lanthanum oxide bromide [P4/nmm] by optB86b-vdW → cell volume per atom 21 Å³/atom; vs experiment: volume 21.07 Å³/atom (diffraction)
half-Heusler SnPtHf by HSEsol → unit cell dimension a 6.291 Å; vs experiment: a = 6.31 Å (diffraction)
rocksalt caesium hydride [Fm-3m] by DFT (PBE) → bulk modulus K 9 GPa; vs experiment: bulk modulus 7.6 GPa (X-ray diffraction)
zirconium oxide [P4_2/nmc] by PBE+D3 → static dielectric constant 61; vs experiment: static permittivity 26 (tetragonal, ceramic, 298 K, at 100 kHz)
dithallium tritelluride [Cc] by optB88-vdW → calculated min. direct gap 0.65 eV; vs experiment: Tl2Te3 (C2/c): band gap 0.68 eV
Al2Fe3Si3O12 [Ia-3d] by DFT (PBEsol) → orientation-averaged shear modulus G 71.9 GPa, tensile modulus (isotropic) 189 GPa, Poisson's ratio (polycrystalline average) 0.315, elastic stiffness coefficient c11 278 GPa, elastic stiffness coefficient c12 117 GPa, elastic stiffness coefficient c13 117 GPa; vs experiment: shear modulus 92.1 GPa (polycrystal, ultrasonic), Young's modulus 241.8 GPa (almandine), Poisson's ratio 0.27 (almandine), C11 304.8 GPa (almandine garnet, single crystal, 293 K, natural garnet), C12 112.3 GPa (almandine garnet, single crystal, 293 K, natural garnet)
beta-sodium tetrahydridoborate [P4_2/nmc] by rev-vdW-DF2 → orientation-averaged shear modulus G 11.6 GPa, tensile modulus (isotropic) 29.4 GPa, Poisson's ratio (polycrystalline average) 0.270
Li2ZnGe [F-43m] by PBE+D3 → unit cell dimension a 6.017 Å; vs experiment: a = 6.114 Å (cubic, single crystal, 173 K, single-crystal X-ray diffraction)
xenotime yttrium(III) phosphate by PBE0 → highest Γ-point phonon frequency including LO-TO splitting 1203 cm-1
defect chalcopyrite zinc gallium sulfide, geometry: r2SCAN by QSGW → calculated band gap 4.5 eV
rutile ruthenium oxide by vdW-DF2 → cell volume per atom 11 Å³/atom; vs experiment: volume 10.46 Å³/atom (diffraction)
BaV2O6·H2O [P212121] by DFT-LDA → formation energy per atom -2.5 eV per atom